Compound, Space group, System, Functional, Computed energy gap [eV], experiment
willemite-II Si3N4, -, "biaxial ε_∥ = +1.2%, (111) plane", DFT (PBE), 3.80, unstrained Si3N4 (amorphous): band gap 5.0 eV (stoichiometric)
rutile TiO2, -, -, DFT (PBE), 1.90, band gap 3.0 eV (rutile)
TaNbN, "P3m1, trigonal", +1% [0001] uniaxial strain, RPBE, 0.00, -
SnO2, "Fd-3m, cubic", -, GLLB-SC, 4.27, "SnO2 (rutile, P42/mnm): band gap 3.7 eV"
NiAs-type MoN, -, +0.75% [0001] uniaxial strain, DFT (PBEsol), 0.00, "unstrained MoN (P63mc): band gap 0 eV (a metal, no gap)"
Bi4Ti3O12, "C2/m, monoclinic", pressurized to 4 GPa, HSEsol, 3.21, "Bi4Ti3O12 (orthorhombic layered perovskite (Aurivillius), Aea2) at ambient pressure: band gap 3.33 eV (powder, UV-vis diffuse reflectance spectroscopy)"
CaSnPbCl6, "P312, trigonal", "+2.4% biaxial strain in (0001), no Poisson relaxation", DFT (PBE), 2.93, -
InGaO3, "R3c, rhombohedral", +0.8% [11-20] uniaxial strain, HSE06@PBE, 3.31, "unstrained InGaO3 (β-Ga2O3 type, C2/m): band gap 3.3 eV (approximate)"
ZrGeSi2O8, "Imm2, orthorhombic", -, DFT (PBE), 2.18, -
rocksalt YbO, -, -, hybrid DFT (HSE06), 0.51, "YbO (Fm-3m): band gap 0.25 eV (film, optical absorption)"
La2ScAlO6, "P4/mbm, tetragonal", -, RPBE, 3.59, -
ordered Ba0.5Sr0.5TiO3, "P4/mmm, tetragonal", "biaxial ε_∥ = +3%, (001) plane", hybrid DFT (HSE06), 3.03, "Ba0.5Sr0.5TiO3 (alloy, Pm-3m): optical gap 3.96 eV (film)"